Calculated properties

compound	space group	system	measured	functional	remark	workfunction [eV]
orthorhombic ordered RuP<sub>0.5</sub>As<sub>0.5</sub>(0 1 0) surface	Pmc2<sub>1</sub>, No. 26	6.5 Å film	-	DFT-PBE	-	4.17
monoclinic Y<sub>2</sub>ScGaN<sub>4</sub>(0 1 0) surface	Cm, No. 8	4.9 Å film	-	DFT-PBEsol	-	3.78
CaAlSi	-	(11-20)-oriented film, about 10 Å thick (on the ordered crystal's own axes)	-	DFT-r2SCAN	-	4.21
L12 Fe<sub>3</sub>Pt(1 1 1) surface	-	4.3 Å film	-	DFT-PBE	-	4.76
rhombohedral ordered CdS<sub>0.75</sub>Te<sub>0.25</sub>(11-20) surface	R-3m, No. 166	5.8 Å film	-	AM05	doubtful	4.80
W2Mo	Fmmm	(010) surface, 6.7 Å film	-	DFT (LDA)	-	4.81
Ca2Au2Pb	P4/mbm	(100) surface, 4.0 Å film	-	DFT (LDA)	-	3.60
MnP-type cobalt monophosphide(0 0 1) surface	-	13.7 Å film	-	revPBE	-	4.95
AuSn<sub>4</sub>	-	(001)-oriented film, about 10 Å thick, with Bi for the outermost Sn	-	optB88-vdW	-	4.14
cubic Co<sub>3</sub>Au(1 1 1) surface	Pm-3m, No. 221	4.2 Å film	-	DFT-PBE	-	4.82
L12 AlFe<sub>3</sub>(1 1 1) surface	-	4.2 Å film	-	DFT (LDA)	-	4.87
orthorhombic PdNiSi<sub>2</sub>(1 0 0) surface	Pmn2<sub>1</sub>, No. 31	5.1 Å film	-	DFT-PBE	-	4.51
NbMo	P2/m	(100) surface, 9.3 Å film	-	DFT-PBEsol	-	3.81
orthorhombic Ti<sub>3</sub>Co<sub>2</sub>NiSi<sub>3</sub>(1 1 0) surface	Amm2, No. 38	6.9 Å film	-	RPBE	-	4.01
Fe2Co	-	(001) film, about 12 Å thick ({110} on the underlying cubic axes)	-	DFT-PBEsol	-	4.59
ordered W<sub>0.5</sub>Mo<sub>0.5</sub>Si<sub>2</sub>	-	(010)-oriented film, about 8 Å thick ({001} on the underlying tetragonal axes), with Ge for the outermost Si	-	DFT-PBE	-	4.35
hexagonal ordered TiSi<sub>0.5</sub>Ge<sub>0.5</sub>(0 1 0) surface	P-6m2, No. 187	7.0 Å film	-	revPBE	-	3.27
MoN	P63/mmc	(10-10) surface, 9.9 Å film	MoN (phase not stated): work function 5.33 eV (capacitor top electrode material)	r2SCAN+rVV10	-	4.90
orthorhombic TiTaGe<sub>2</sub>Si<sub>2</sub>(1 1 0) surface	F222, No. 22	4.2 Å film	-	DFT-PBEsol	-	3.88
NiAs-type iron telluride(10-10) surface	-	7.1 Å film	FeTe (P4/nmm): work function 4.43 eV (film, 10 layers, (001) face, UPS)	DFT (LDA)	-	4.70
trigonal TiSTe	P3m1, No. 156	2D sheet, 1 layer	-	DFT (LDA)	doubtful	5.38
rock-salt ZrN	Fm-3m	(001) surface, 6.8 Å film	ZrN (Fm-3m): work function 3.9 eV	DFT-PBEsol	doubtful: the k-mesh, or the interpolation on it, may be too coarse	2.37
tin monoxide (SnO)	-	In<sub>Sn</sub> center in a sheet, 12.5% In	-	DFT-PBEsol	-	4.70
trigonal Ti<sub>4</sub>Al<sub>2</sub>CN(10-10) surface	P-3m1, No. 164	10.4 Å film	-	DFT (LDA)	-	3.69
tetragonal TaGa<sub>2</sub>Al(1 0 0) surface	I-4m2, No. 119	5.7 Å film	-	DFT-PBEsol	-	4.57
monoclinic CoNiSi<sub>4</sub>(1 0 0) surface	C2/m, No. 12	18.5 Å film	-	DFT-r2SCAN	-	5.04
hexagonal RuNiAl<sub>6</sub>(11-20) surface	P-6m2, No. 187	8.4 Å film	-	DFT-r2SCAN	-	4.50
trigonal HfZr<sub>2</sub>N<sub>3</sub>(10-10) surface	P-3m1, No. 164	11.1 Å film	-	DFT-PBEsol	-	3.83
FeSi-type RuSi	P213	(001) surface, 9.4 Å film	-	RPBE	-	4.47
orthorhombic TiTaSi<sub>2</sub>(1 0 0) surface	Immm, No. 71	7.1 Å film	-	DFT-PBE	-	4.04
rhombohedral graphite (carbon)	-	2D sheet, 3 layers	C (graphene, P63/mmc): work function 4.6 eV (monolayer)	HSE03	doubtful	4.33
tetragonal CoNiAl<sub>2</sub>(1 1 0) surface	P4/mmm, No. 123	4.1 Å film	-	DFT-PBE	-	4.75